DFT results

When Cu1 O2 S1 Si1 in Pmc2$_{1}$, no. 26 (under 4 GPa pressure) is calculated with HISS, the highest spin moment of any atom is 0.566 μB.

When Gd2Si2O7 in C2/m (-0.75% biaxial strain in the (100) plane) is calculated with DFT-HSE06, the highest spin moment of any atom is 6.931 μB, the total energy per atom referenced to zero strain is 0.894 meV/atom and the mean in-plane normal stress in the tension-positive convention is -1.416 GPa.

When manganese metasilicate in R$\bar{3}$, no. 148 (lattice fixed to that of MnGeO$_{3}$) is calculated with DFT-PBEsol, the highest spin moment of any atom is 4.210 μB.

When defect chalcopyrite manganese thiogallate (ε$_{biax}$ = -3% in the (001) plane) is calculated with r²SCAN+rVV10, the highest spin moment of any atom is 4.291 μB, the total energy per atom referenced to zero strain is 6.809 meV/atom and the mean in-plane normal stress in the tension-positive convention is -1.777 GPa.

We ran DFT-r2SCAN on Cl5 Co1 Cs2 F1 in I4mm, no. 107 and found that its highest spin moment of any atom is 0.867 μB.

When Ba1 Fe1 O6 S1 in P312, no. 149 is calculated with DFT-HSE06, the highest spin moment of any atom is 1.919 μB.

We ran DFT-r2SCAN on O6 Ru1 Sc1 Sr2 in Fm$\bar{3}$m, no. 225 (remark: not the ground state) and found that its highest spin moment of any atom is 1.758 μB. When O6 Ru1 Sc1 Sr2 (P21/c) is measured, the ordered moment is 1.97 μB (for Ru, 3 K, neutron powder diffraction).

We ran PBE0 on In2CrN3 in C2/m and found that its highest spin moment of any atom is 2.812 μB.

When Mg3 Mn3 Se4 Te2 in P3m1, no. 156 is calculated with AM05 (remark: not the ground state), the highest spin moment of any atom is 4.355 μB.

We ran SCAN+rVV10 on F6 In1 Sb1 V1 in P3, no. 143 (ε$_{biax}$ = +1% in the (0001) plane) and found that its highest spin moment of any atom is 2.655 μB.

When Ba2V2Se2OF2 in I4/mmm (-1.5% uniaxial strain along [100]) is calculated with DFT-HSE06 (remark: not the ground state), the highest spin moment of any atom is 2.386 μB, the total energy per atom referenced to zero strain is 1.727 meV/atom and the uniaxial tensile stress (negative in compression) is -1.924 GPa.

We ran TASK on Li2 Mn1 Se4 Sn1 in I$\bar{4}$, no. 82 (+3% biaxial strain in (001), no Poisson relaxation) and found that its highest spin moment of any atom is 4.550 μB.

We ran DFT-HSE06 on hexagonal Gd2O3 in P-3m1 (-1.2% biaxial strain in the (10-10) plane) and found that its highest spin moment of any atom is 6.921 μB, its total energy per atom referenced to zero strain is 1.708 meV/atom and its mean in-plane normal stress in the tension-positive convention is -1.616 GPa.

When Co1 Nb1 O6 V1 in P1, no. 1 is calculated with DFT-HSE06, the highest spin moment of any atom is 2.672 μB.

When Br5 Cs2 Mo1 O1 in I4mm, no. 107 (ε$_{biax}$ = +3% in the (001) plane) is calculated with N12-SX, the highest spin moment of any atom is 0.870 μB.

We ran DFT-HSE06 on Mo1 S4 V1 in P$\bar{6}$m2, no. 187 and found that its highest spin moment of any atom is 1.087 μB.